{"compound": "Al₃GaSb₄", "space_group": "R3m", "method": "DFT (r2SCAN)", "theoretical min. direct gap [eV]": 0.951}
{"compound": "Sb₂ScAlO₆", "space_group": "R3m", "method": "hybrid DFT (HSE06)", "theoretical min. direct gap [eV]": 4.470}
{"compound": "GaInAg₂GeO₆", "space_group": "C2", "method": "DFT-PBEsol", "longitudinal acoustic velocity (polycrystalline average) [km s⁻¹]": 4.913, "v_t (polycrystal) [km s⁻¹]": 2.305, "Debye temperature Θ_D from the average sound velocity [K]": 323.7}
{"compound": "SrTl", "space_group": "Pm-3m", "method": "DFT (r2SCAN)", "V/N [A^3/atom]": 34, "measured": "volume = 32.92 Å³/atom (diffraction)"}
{"compound": "SnGeSi₆", "space_group": "P-42m", "method": "hybrid DFT (HSE06)", "formation energy [eV per atom]": 0.1}
{"compound": "AlCuPt₂", "space_group": "P4/mmm", "method": "MACE-MPA-0 (machine-learned potential)", "V/N [A^3/atom]": 14}
{"compound": "AlIn₃Te₆", "space_group": "R3", "method": "HSE12s+SOC", "theoretical E_g [eV]": 0.0}
{"compound": "ZrTaMo2Ge2", "space_group": "P4mm", "method": "DFT (r2SCAN)", "lowest zone-centre optic mode frequency (negative when imaginary) [cm⁻¹]": 89.20}